First-principles data

Calculations on a slab cut parallel to the (11-20) plane of RbSrCO3F (thickness ≈ 8 Å) with HSE06@PBE yield an ionization potential of 6.7 eV.

With PBE+D3(BJ), we obtain for As substituting for S (next to 2 Nb and 1 W) in VW2NbS8 (Pmm2) (12.5% As) a net spin moment of the cell of 0.001 μB.

Calculations on Bi_W (site 2 of 2) in TaNbW2S8 (tantalum niobium tungsten sulfide) (Pmm2, no. 25) (1 in every 4 substituted) with rev-vdW-DF2 (remark: doubtful: it includes the strain energy of another functional's geometry) yield a substitution energy of 4.9 eV.

With MACE-MPA-0 (machine-learned potential), we obtain for In3GaAl2As2Sb4 (Cm, no. 8) a longitudinal speed of sound in a polycrystal of 3.973 km/s, a transverse speed of sound in a polycrystal of 2.137 km/s and an elastic Debye temperature of 226.9 K.

With GGA-PBEsol, we obtain for a (11-20) film of SrLa (about 12 Å thick) a density of states within about 0.2 eV of the Fermi level of 1.916 states/eV per atom.

Calculations on the (11-20) surface of GaAlNAs (R3m) (3.5 Å film) with LDA (remark: doubtful: it includes the strain energy of another functional's geometry) yield a surface energy of 0.4 J/m2.

With GGA-PBE, we obtain for the (010) surface of HfZrN2 (C2/m) (7.9 Å film) a surface energy of 2.5 J/m2.

With HSEsol, we obtain for Va_W^0 in sanmartinite (zinc tungstate) (24 atoms/cell) a calculated widest gap near the Fermi level of 1.345 eV, a calculated gap between filled and empty levels of 0.000 eV, a net spin moment of the cell of 6 μB and a largest spin moment on one atom of 1.089 μB.

With RPBE, we obtain for a (11-20)-oriented surface of Zn2SeTe (P3m1, no. 156) (6.2 Å thick film) a surface energy of 0.2 J/m2.

Calculations on a (010)-oriented surface of Sb4Se3Te3 (C2/m, no. 12) (6.2 Å thick film) with WC yield a work function of 4.7 eV.

With HSE06@PBE, we obtain for YIn2Ga3N6 (yttrium indium gallium nitride) (P31m, no. 157) a calculated band gap of 2.1 eV.

Calculations on NbOI2 (C2) with r2SCAN+D3(BJ) yield a formation energy of -1.6 eV/atom.

With PBE+D3(BJ), we obtain for a 2D form of NaLiNb2Br12 (sodium lithium niobium bromide) (Pc, no. 7) (N = 2 layers) a cleavage energy of 0.3 J/m2.

With PBE+D3(BJ), we obtain for a neutral B interstitial in B2AsSb (R3m) (28-atom cell, from the pure elements) (remark: doubtful: it includes the strain energy of another functional's geometry) a formation energy of 3.2 eV.

Calculations on In8TeSSe6 (Cm, no. 8) with HSE06@PBE yield a calculated widest gap near the Fermi level of 0.881 eV and a calculated gap between filled and empty levels of 0.881 eV.

Calculations on a 2D form of MoSSe (P63mc, no. 186) (N = 2 layers) with r2SCAN+rVV10 (remark: doubtful) yield an electron effective mass of 0.53 m_e.

With PW91, we obtain for Li9Al4 intermetallic (P-1, no. 2) a calculated band gap of 0.0 eV.

Experiment gives the (111) surface of Pd (Fm-3m) a work function of 5.55 eV ((111) face). With GGA-PBEsol, we obtain for a (111)-oriented surface of Pd (palladium) (13.4 Å thick film) a work function of 5.4 eV.

Calculations on the (001) surface of rock-salt AgCl (Fm-3m) (8.4 Å film) with PET-MAD-S 1.6+D3(BJ) (machine-learned potential) yield a surface energy of 0.4 J/m2.

Calculations on a 2D form of InGaSSe (Cm, no. 8) (N = 2 layers) with PBE+D3(BJ) yield a mean distance to the nearest neighbour of 2.455 Å, a height between the outermost atoms of 13.12 Å and a mean spacing of the layers of 8.053 Å.

With GGA-PBEsol, we obtain for FeMn intermetallic (P4/mmm, no. 123) (remark: doubtful) a lattice constant a of 2.434 Å, a lattice constant c of 3.444 Å, a density of 9.017 g/cm³, a mean distance to the nearest neighbour of 2.434 Å and a shortest distance between two atoms of 2.434 Å.

Calculations on InBi (P4/nmm) with GGA-PBE yield a density of states within about 0.4 eV of the Fermi level of 0.367 states/eV per atom.

With GGA-PBE, we obtain for HfWN2 (hafnium tungsten nitride) (P-6m2, no. 187) a density of states within about 0.4 eV of the Fermi level of 0.179 states/eV per atom.

With GGA-PBE, we obtain for Ru substituting for Fe in FePd (R-3m) (1 in 16) a lattice constant a of 2.721 Å, a lattice constant c of 13.10 Å, a mean distance from the doped site to its 12 nearest neighbours of 2.716 Å and a change in volume per atom of 0.476 %.

Calculations on In3Al2As4P (Imm2, no. 44) with GGA-PBE yield a volume of 26 Å³/atom.

Calculations on 1T-tantalum(IV) sulfide with r²SCAN yield a density of states within about 0.4 eV of the Fermi level of 0.441 states/eV per atom.

When Mg2Si (Fm-3m) is measured, the band gap is 0.77 eV (antifluorite, 0 K). With HSE, we obtain for Mg2Si (Fm-3m) a calculated widest gap near the Fermi level of 0.575 eV and a calculated gap between filled and empty levels of 0.575 eV.

When PbS0.5Se0.5 (alloy, Fm-3m) is measured, the band gap is 0.33 eV (300 K). Calculations on Pb2SSe (Pmn21, no. 31) with GGA-PBEsol (remark: doubtful: the gap is so narrow that the bands may be crossed or inverted) yield a calculated smallest direct gap of 0.103 eV.

Calculations on a neutral Si-on-Zr antisite in Co2ZrSi2 (I4/mmm) (25-atom cell, from the pure elements) with GGA-PBEsol yield a formation energy of 4.4 eV.

Calculations on the (11-20) surface of Ga2BSbAs2 (P3m1) (7.8 Å film) with r²SCAN yield a calculated smallest direct gap of 1.250 eV.

In experiments on Cu (Fm-3m), the mean surface energy is 1.65 J/m² (solid-vapour). Calculations on a (001)-oriented surface of Cu (copper) (14.5 Å thick film) with CHGNet 0.3.0 (machine-learned potential) yield a surface energy of 1.0 J/m2.

With PBE+D3, we obtain for Cs2Pb2I3ClBr2 (Fmmm) (remark: doubtful: the cell and its end members may not have kept one structure) an energy of mixing from CsPbCl2Br and CsPbI2Br in the P4/mmm structure of 8.376 meV/atom.